DFT results

Formula & Space group & Case & measured & Method & Remark & Result \\
\hline
Sr3CaRu2O9 & P21/c & Ba substituting for Sr (site 3 of 3), 1 in 12 & - & HSE & not the ground state; doubtful: it includes the strain energy of another functional's geometry & energy of substitution 0.05 eV \\
monoclinic NaK$_2$H$_3$Cl$_6$ & C2/m & - & - & TM & doubtful: it includes the strain energy of another functional's geometry & KHCl$_2$–NaHCl$_2$ mixing energy (R-3m endmembers as reference) 3.262 meV per atom \\
cubic cesium manganese chloride & - & neutral oxygen interstitial (O$_{i}$), 30-atom cell, μ$_i$ = μ$_i$(pure element) & - & LDA & doubtful: it includes the strain energy of another functional's geometry & formation energy 0.36 eV \\
trigonal indium copper cobalt antimonide In$_3$Cu$_2$Co$_2$Sb$_3$ & P3m1 & (11-20) facet, film thickness 8.3 Å & - & r²SCAN & - & electron work function 4.46 eV \\
Fe-Pt compound Fe$_3$Pt$_2$ & - & (001) surface slab, ~9 Å thick ({100} of the parent cubic lattice) & - & vdW-DF-cx+SOC & - & magnetic moment 1.88 μ_B/atom \\
hafnium titanium tin sulfide Hf$_2$Ti$_2$SnS$_{10}$ & - & substitutional arsenic on the sulfur site (As$_{S}$) (next to 1 Sn and 2 Ti) in a sheet, on 1 of 30 sublattice sites & - & HSE & - & electron work function 6.35 eV \\
tetragonal Sc-Nb-Rh compound ScNb$_2$Rh$_9$ & P4/mmm & - & - & mBEEF & - & density of electronic states g(E) within roughly 0.4 eV on either side of the Fermi level 0.685 states/eV per atom \\
trigonal MoWSe$_3$Te & P-3m1 & substitutional iodine on the tellurium site (I$_{Te}$), on 1 of 8 sublattice sites & - & HSE06+D3(BJ) & - & computed energy gap between occupied and unoccupied states 0.000 eV \\
tetragonal V-Cr-Pd compound VCrPd$_{14}$ & P4/mmm & neutral palladium vacancy defect (Va$_{Pd}$) (site 2 of 5), 32-atom cell, μ$_i$ = μ$_i$(pure element) & - & HSE & doubtful: it includes the strain energy of another functional's geometry & formation energy 0.90 eV \\
orthorhombic scandium indium nitride Sc$_4$In$_3$N$_7$ & Imm2 & substitutional oxygen on the nitrogen site (O$_{N}$) (site 3 of 7), on 1 of 14 sublattice sites & - & HSE & - & computed energy gap between occupied and unoccupied states 0.000 eV \\
rhombohedral IrRhB$_2$O$_6$ & R-3 & - & - & PBEsol+SOC & - & computed largest energy gap near the Fermi level 1.223 eV; computed energy gap between occupied and unoccupied states 1.223 eV \\
BaCuCrTe3 & P21/m & (010) surface, 4.2 Å film & - & HSE & - & magnetic moment 0.50 μ_B/atom \\
orthorhombic NiCoMn$_2$Ba$_2$P$_4$ & C222 & - & - & MACE-MPA-0 (machine-learned potential) & - & bulk elastic modulus 75 GPa \\
tetragonal W-Pd-Cu compound WPd$_5$Cu$_4$ & P4/mmm & (110) facet, film thickness 7.9 Å & - & r²SCAN & - & surface energy 1.89 J/m² \\
monoclinic indium sulfide In$_5$S$_7$ & C2/m & (110) facet, film thickness 7.2 Å & - & MS-B86bl & - & ionization energy 5.00 eV \\
CdZnSSe & R3m & neutral Zn vacancy (site 2 of 4), 48-atom cell & - & r²SCAN & doubtful: the moment doesn't fit the electron count, so bands are partly filled on this k-mesh & total spin magnetic moment of the cell 1.538 μB; max. atomic spin moment m$_s$ 0.320 μB \\
cubic Y-Ru-Ga compound YRuGa$_3$ & Pm-3m & substitutional aluminum on the gallium site (Al$_{Ga}$) (14-fold site), on 1 of 18 sublattice sites & - & MACE-MPA-0 (machine-learned potential) & - & energy of substitution 0.11 eV \\
GeSb2Se2Te2 & Cm & - & - & HSE & - & computed largest energy gap near the Fermi level 0.338 eV; computed energy gap between occupied and unoccupied states 0.338 eV \\
rhombohedral thallium tin trichloride (TlSnCl$_3$) & R-3 & neutral thallium vacancy defect (Vac$_{Tl}$), 30-atom cell, μ$_i$ = μ$_i$(pure element) & - & PET-OMat-S (machine-learned potential) & doubtful: it includes the strain energy of another functional's geometry & formation energy 1.76 eV \\
Co2PdSi2 & P4/mbm & (100) surface, 13.2 Å film & - & r2SCAN-L & - & density of electronic states g(E) within roughly 0.2 eV on either side of the Fermi level 0.658 states/eV per atom \\
orthorhombic Y-Rh-Bi compound YRh$_2$Bi$_2$ & Pmmn & neutral interstitial bismuth (Bi$_{i}$), 30-atom cell, μ$_i$ = μ$_i$(pure element) & - & GGA-PBEsol & - & formation energy 1.82 eV \\
K2O6RuSc & Fm-3m & - & - & HISS & - & density of electronic states g(E) within roughly 0.4 eV on either side of the Fermi level 0.335 states/eV per atom \\
cubic neptunium monosulfide (NpS) & Fm-3m & - & - & HSE & - & computed band-gap energy 0.00 eV \\
tetragonal Ti-Ru-Co-Cu compound Ti$_6$RuCo$_3$Cu$_2$ & P4mm & substitutional iron on the ruthenium site (Fe$_{Ru}$), on 1 of 4 sublattice sites & - & vdW-DF2 & doubtful: it includes the strain energy of another functional's geometry & energy of substitution 0.37 eV \\
orthorhombic Ti-Mo-Al compound TiMoAl$_4$ & Imma & (110) facet, film thickness 8.2 Å & - & HSE & - & computed band-gap energy 0.00 eV \\
trigonal Pt$_2$La$_2$SbP & P3m1 & (11-20) facet, film thickness 4.4 Å & - & r²SCAN & - & mean nearest-neighbour distance 2.634 angstrom; film thickness t from the outermost nuclear positions 3.686 angstrom; shortest nearest-neighbor distance 2.439 angstrom \\
trigonal AlInB$_4$N$_6$ & P3m1 & substitutional mercury on the indium site (Hg$_{In}$), on 1 of 4 sublattice sites & - & r²SCAN & - & a-axis lattice constant 2.780 angstrom; lattice constant c 14.34 angstrom; average of the 4 shortest interatomic distances from the doping site 2.146 angstrom; relative change in mean atomic volume -0.626 % \\
cubic sodium radium iridium hydride NaRaIrH$_6$ & F-43m & (110) facet, film thickness 8.4 Å & - & HSE & doubtful: the cells may differ in a second way, such as a distortion that only some of them made, so their differences needn't come from the stated change & computed band-gap energy 4.02 eV \\
orthorhombic Hf$_2$SSe$_3$ & Pmn2$_1$ & isolated sheet, 3-layer-thick film & bulk Hf2SSe3 (alloy, P-3m1): band gap 1.35 eV (300 K, optical absorption edge) & rVV10 & - & computed band-gap energy 0.51 eV \\
trigonal GaBiTeO$_6$ & P312 & - & - & HSE & - & electron effective mass m* 0.46 m₀ \\
tetragonal tantalum molybdenum nitride TaMoN & P4/nmm & substitutional silver on the molybdenum site (Ag$_{Mo}$), with 12.5% silver & - & vdW-DF3-opt2 & - & density of electronic states g(E) within roughly 0.4 eV on either side of the Fermi level 0.391 states/eV per atom \\
alpha-quartz germanium dioxide & - & substitutional tellurium on the germanium site (Te$_{Ge}$), on 1 of 9 sublattice sites & undoped GeO2 (hexagonal, quartz type, P3121): band gap 6.6 eV & HSE & - & computed largest energy gap near the Fermi level 4.561 eV; computed energy gap between occupied and unoccupied states 4.561 eV \\